Calculated properties

Task: estimate the DFT (r2SCAN) result for Ba3S2Se [P-3m1, No. 164].
Answer: lattice constant a 4.592 Å, lattice constant c 11.26 Å, density 4.485 g/cm³ and mean distance to the nearest neighbour 3.236 Å

Task: estimate the DFT (r2SCAN) result for TiSi3C4 [P-4m2, No. 115] (under an applied pressure of 16 GPa).
Answer: lattice constant a 3.061 Å, lattice constant c 8.800 Å, density 3.629 g/cm³, mean distance to the nearest neighbour 1.866 Å, shortest distance from Ti to its first shell of neighbours 1.976 Å and longest distance from Ti to its first shell of neighbours 1.976 Å

Task: estimate the DFT (r2SCAN) result for AlGa3P2As2 [Pmm2, No. 25].
Answer: lattice constant a 3.936 Å, lattice constant b 3.936 Å, lattice constant c 11.11 Å, density 4.321 g/cm³ and mean distance to the nearest neighbour 2.395 Å

Task: estimate the DFT (r2SCAN) result for L12 Fe3Ge.
Answer: lattice constant a 3.666 Å, density 8.095 g/cm³, mean distance to the nearest neighbour 2.592 Å, shortest distance from Ge to its first shell of neighbours 2.592 Å and longest distance from Ge to its first shell of neighbours 2.592 Å
As measured, Fe3Ge (Pm-3m) has a = 3.66 Å (cubic L1_2 (ε1)).

Q: What does DFT (r2SCAN) give for AgInCl4 [I-4] (at 6 GPa)?
A: The lattice constant a is 5.309 Å, the lattice constant c is 9.732 Å, the density is 4.413 g/cm³, the mean distance to the nearest neighbour is 2.386 Å, the shortest distance from In to its first shell of neighbours is 2.364 Å and the longest distance from In to its first shell of neighbours is 2.364 Å.

Task: estimate the r2SCAN+rVV10 result for TiSn2S3Se3 [P3m1, No. 156] (under an applied pressure of 2 GPa).
Answer: lattice constant a 3.639 Å, lattice constant c 17.41 Å, density 5.143 g/cm³, mean distance to the nearest neighbour 2.560 Å, shortest distance from Sn to its first shell of neighbours 2.563 Å and longest distance from Sn to its first shell of neighbours 2.655 Å

Q: What does DFT (r2SCAN) give for AlNiPt2Co2 [P4mm, No. 99]?
A: The lattice constant a is 2.708 Å, the lattice constant c is 10.41 Å, the density is 12.91 g/cm³ and the mean distance to the nearest neighbour is 2.541 Å.

Q: What does hybrid DFT (HSE06) give for CaVZnF6 [P312] (+2.4% biaxial strain in the (0001) plane)?
A: The lattice constant a is 5.479 Å, the lattice constant c is 4.710 Å, the density is 3.667 g/cm³, the mean distance to the nearest neighbour is 2.090 Å, the shortest distance from Ca to its first shell of neighbours is 2.306 Å and the longest distance from Ca to its first shell of neighbours is 2.306 Å.

Task: estimate the DFT (r2SCAN) result for CsIO3 [R3m].
Answer: lattice constant a 6.632 Å, lattice constant c 8.116 Å, density 4.960 g/cm³ and mean distance to the nearest neighbour 2.096 Å
When it is measured, a = 6.605, c = 8.087 Å (296 K, diffraction). When CsIO3 (phase not stated) is measured, the density is 4.85 g/cm³ (298 K).

Q: What does DFT (r2SCAN) give for Al2PtLi [Fm-3m, No. 225]?
A: The lattice constant a is 6.047 Å, the density is 7.690 g/cm³ and the mean distance to the nearest neighbour is 2.618 Å.
Experiment gives it a = 5.991 Å (diffraction).

Task: estimate the DFT (r2SCAN) result for RhPt2Zn [Cmmm] (-3% biaxial strain in the (001) plane).
Answer: lattice constant a 5.350 Å, lattice constant b 7.367 Å, lattice constant c 2.831 Å, density 16.62 g/cm³, mean distance to the nearest neighbour 2.675 Å and shortest distance from Zn to its first shell of neighbours 2.675 Å

Q: What does DFT (r2SCAN) give for AlGaN2 [R-3m, No. 166] (under an applied pressure of 6 GPa)?
A: The lattice constant a is 2.900 Å, the lattice constant c is 14.22 Å, the density is 5.999 g/cm³, the mean distance to the nearest neighbour is 2.037 Å, the shortest distance from N to its first shell of neighbours is 2.022 Å and the longest distance from N to its first shell of neighbours is 2.081 Å.

Task: estimate the DFT (r2SCAN) result for Ba4SeTe3 [Pmmm] (-2.4% biaxial strain in the (001) plane).
Answer: lattice constant a 4.795 Å, lattice constant b 6.808 Å, lattice constant c 10.04 Å, density 5.125 g/cm³, mean distance to the nearest neighbour 3.394 Å and shortest distance from Te to its first shell of neighbours 3.404 Å

Q: What does DFT (r2SCAN) give for LaIn2 [Fd-3m]?
A: The lattice constant a is 8.684 Å, the density is 7.477 g/cm³ and the mean distance to the nearest neighbour is 3.247 Å.

Task: estimate the r2SCAN+D3(BJ) result for InCl3 [R-3] (at 3 GPa).
Answer: lattice constant a 6.228 Å, lattice constant c 16.75 Å, density 3.917 g/cm³, mean distance to the nearest neighbour 2.507 Å and mean distance from the In site to its 6 nearest neighbours 2.507 Å
As measured, InCl3 (C2/m) at ambient pressure has a density of 3.46 g/cm³ (298 K).

Task: estimate the r2SCAN+rVV10 result for ReWSSe3 [Pmn2_1, No. 31].
Answer: lattice constant a 3.226 Å, lattice constant b 5.705 Å, lattice constant c 12.95 Å, density 8.907 g/cm³, mean distance to the nearest neighbour 2.442 Å and mean distance from S to its 3 nearest neighbours 2.386 Å